According to the study of adsorption in HSE06 (starting from r²SCAN's structures), SrMo2O7(001) (space group No. 2) has an adsorption energy of H2O by HSE06 of -0.85 eV, an adsorption energy of NH3 by HSE06 of -1.18 eV and an adsorption energy of H2O less that of NH3 by HSE06 of 0.34 eV. According to r2SCAN, NaTa3N4 (space group No. 194) (remark: the magnetic order is undecided) has a largest atomic moment of 0.15 μB, a size of the spin polarisation at Fermi level of 0.00 % and a lead of parallel spins over the best other order of -2 meV per magnetic atom. At the r²SCAN+rVV10 level, Ba4ZrAs4 (space group No. 137) shows a net moment of 0.00 μB/atom. At the DD-r²SCANH with spin-orbit coupling level, HgCd3In5Ga3S16 (space group R3m) shows a calculated band gap of 2.27 eV. At the HSE06 level, MgGaAlTe4 (space group I-4) shows a calculated least direct gap of 2.74 eV and a calculated band gap with spin-orbit coupling of 1.97 eV. At the r2SCAN level, MgCr4Pd5Pt2 (space group No. 123) shows an energy of formation of -0.37 eV/atom. According to r2SCAN, Ni2GeSi3 (space group No. 166) has a net moment of 0.00 μB/atom. At the r2SCAN level, Na2LaNiAl21O35 (space group No. 2) shows a bulk modulus of 174 GPa. At the r²SCAN+rVV10 level, Sc2TeSe2 (space group R-3m) shows a density of 4.73 g/cm³ and a cohesive energy of 4.98 eV/atom. At the r2SCAN level, MgZr8Al2Pb3SnN4 (space group No. 31) shows an energy of formation of -0.98 eV/atom. At the r²SCAN+rVV10 level, Li4Mg3Zn9In4S20(-221) (space group No. 1) shows a surface energy of 0.73 J/m2. According to r2SCAN, Ca2MnVO6 (space group No. 14) has a shear modulus of 103 GPa and a Young's modulus of 262 GPa. According to r2SCAN, HfTa2Co2CuInSn2(11-20) (space group No. 156) (spin-unpolarized) has a surface energy of 2.18 J/m2. At the r2SCAN level, Er2Ru2Sn(11-1) (space group No. 15) (remark: on (11−1), with the saddle 0.78 eV below the gas) shows a barrier to splitting gaseous N2 in r2SCAN of 0.00 eV. According to r2SCAN, Hf5NbC6(10-12) (space group No. 151) has a surface energy of 3.23 J/m2. According to r²SCAN+rVV10, BaSc6In7Te14 (space group R-3) has a net moment of 0.00 μB/atom. At the r²SCAN+rVV10 level, Ba2InAs2F (space group No. 132) shows a density of 5.38 g/cm³, an energy above competing phases of 29 meV/atom and a cohesive energy of 4.19 eV/atom. According to r2SCAN, ScPt5Bi2 (space group No. 139) has a density of 14.05 g/cm³, an energy above competing phases of -5 meV/atom, a cohesive energy of 5.33 eV/atom and a states at Fermi level of 0.39 per eV per atom. According to r2SCAN, Cu3VTe3Se (space group No. 160) has a volume of 24.8 Å³/atom. According to r2SCAN, Lu4Ni3Si3I (space group No. 187) has a bulk modulus of 84 GPa. According to PBEsol, Zr2Sn (space group No. 194) has a shear modulus of 59 GPa and a Young's modulus of 151 GPa. At the r²SCAN+rVV10 level, Nb3W2Si3C (space group No. 123) shows a density of 9.56 g/cm³, an energy above competing phases of 420 meV/atom, a cohesive energy of 6.71 eV/atom and a states at Fermi level of 0.43 per eV per atom. According to r²SCAN+rVV10, PtTlSb(110) (space group No. 216) has a work function of 4.37 eV. At the r2SCAN level, Hf2CP (space group No. 194) shows a density of 10.95 g/cm³, an energy above competing phases of 25 meV/atom, a cohesive energy of 7.17 eV/atom and a states at Fermi level of 0.37 per eV per atom. According to r2SCAN, a neutral O vacancy in PbBe3O4 (space group Ama2) (O-rich) has a defect formation energy of 5.76 eV. At the r2SCAN level, Rb2BaO2 (space group No. 164) shows a shear modulus of 9 GPa and a Young's modulus of 21 GPa. At the r²SCAN, of the electrons alone, at long wavelengths level, Y2ZrO5 (space group No. 63) shows a birefringence of 0.048 and a refractive index of 1.909. At the r²SCAN+U level, LuTaO4 (space group I41/a) shows a volume of 11.8 Å³/atom. Measurements on LuTaO4 (P2/c) find a volume of 11.92 Å³/atom (diffraction). According to r2SCAN, LiHg10Zn6RuO18 (space group P1) has a bulk modulus of 39 GPa. At the DD-r²SCANH with spin-orbit coupling level, GeS (germanium monosulfide) (space group No. 40) shows an excess of the least direct gap over the band gap by DD-r2SCANH of 0.99 eV. According to r2SCAN, Cu6SnWS8 (space group No. 115) has a shear modulus of 26 GPa and a Young's modulus of 70 GPa. According to r2SCAN, CuTaSe2 (space group No. 186) has a shear modulus of 51 GPa and a Young's modulus of 132 GPa.